## LiI (space group Fm-3m)
DFT-r2SCAN results
volume: 27 Å³/atom
lab value: volume 27.00 Å³/atom (diffraction)

## tetragonal Ni5Pd4 (space group I4/mmm)
DFT-r2SCAN results
formation energy: 0.0 eV/atom

## 1T-Sc2CCl2
diffusion Monte Carlo on cohesion (with LDA's fixed nodes) results
cohesive energy by diffusion Monte Carlo: 5.34 eV per atom

## FeTe (space group P63/mmc)
DFT-r2SCAN results
lead of parallel spins over the best other order: -75.3 meV per magnetic atom